DFT-r2SCAN predicts that a (100) surface slab of BeCN₂ (about 9 Å thick (on the ordered crystal's own axes)) has an E_vac − E_CBM of 2.0 eV.
MACE-MPA-0 (machine-learned potential) predicts that Bi₂YInO₆ [Pc, monoclinic] has a Hill shear modulus of 39.45 GPa, a polycrystalline Young's modulus (Hill) of 100.8 GPa, a highest Γ-point phonon frequency of the simulation cell of 526.5 cm^-1, an E_mix (ref. BiInO₃ and BiYO₃, both Pna21) of 8.183 meV per atom, a ν_VRH of 0.278 and a longitudinal acoustic velocity (polycrystalline average) of 4.045 km s⁻¹.
rVV10 gives a sheet of GeI2 [R-3m] (3 layers) a theoretical E_g of 2.0 eV. Experimentally, bulk GeI2 (P-3m1) has a band gap of 2.59 eV (optical measurement).
DFT-HSE06 predicts that rubidium on the potassium site in B6 Br1 K3 O10 [R3m] (1 out of 6) has a theoretical maximum bandgap in the neighbourhood of the Fermi energy of 6.620 eV and a theoretical E_LUMO − E_HOMO of 6.620 eV.
DFT-r2SCAN gives a Cu dopant on a Mg site (Cu_Mg) (site 2 of 2) in Mg₃Sc₉O₂ [P3̄m1, trigonal] (1 in 6) a mean density of states in a window of roughly ±0.4 eV centred on E_F of 0.844 states/eV per atom.
DFT-r2SCAN predicts that a Ni dopant on a Mg site (Ni_Mg) in MgY₂N [P6₃/mmc, hexagonal] (1 in 8) (remark: doubtful: the result may have an error that comes from the set-up or the analysis) has a mean distance between the dopant and its 12 nearest neighbours of 3.428 Å.
OFR2 gives PtAgCu₃ [I4mm, tetragonal] a mean density of states in a window of roughly ±0.4 eV centred on E_F of 0.368 states/eV per atom.
BEEF-vdW predicts that La₅NO₂Se₄ [C2/m, monoclinic] (remark: doubtful: it includes the strain energy of another functional's geometry) has a ΔH_f of -2.5 eV/atom.
PBEsol+DMFT gives a B dopant on a C site (B_C) (site 1 of 2) in beta-Nb₂C [P3̄1m, trigonal] (16.7% B) a largest persistent d-electron local moment in the paramagnet of 0.045 μ_B and a largest unscreened (instantaneous) d-shell local moment of 1.696 μ_B.
DFT-r2SCAN predicts that Sc₄InAlN₆ [Pmm2, orthorhombic] has a theoretical maximum bandgap in the neighbourhood of the Fermi energy of 1.008 eV and a theoretical E_LUMO − E_HOMO of 1.008 eV.
SevenNet-l3i5 (machine-learned potential) predicts that Nb₃Pd₂ [I4/mmm, tetragonal] has a lowest Γ-point phonon frequency excluding acoustic modes (imaginary reported as negative) of 70.44 cm^-1.
PBEsol+DMFT predicts that a neutral S vacancy (site 5 of 6) in WVS3Te [P3m1] (36-atom cell) has a largest persistent d-electron local moment in the paramagnet of 0.735 μ_B and a largest unscreened (instantaneous) d-shell local moment of 1.948 μ_B.
MS-PBEl predicts that a Ge dopant on an O site (Ge_O) in 2H-BaNiO₃ (1 in 18) has a theoretical maximum bandgap in the neighbourhood of the Fermi energy of 0.257 eV and a theoretical E_LUMO − E_HOMO of 0.257 eV.
MACE-MPA-0 (machine-learned potential) predicts that Au₃GeSb [P1̄, triclinic] (remark: doubtful) has a bulk modulus of 70 GPa.
DFT (LDA) predicts that the (100) surface of Rb2RuCl4Br2 [I4/mmm] (14.2 Å film) has a net magnetization of 0.2 Bohr magnetons per atom.
DFT-PBEsol predicts that the (112̄0) PdSn surface [P6₃/mmc, hexagonal] (6.1 Å film) has an E_vac − E_F of 4.5 eV.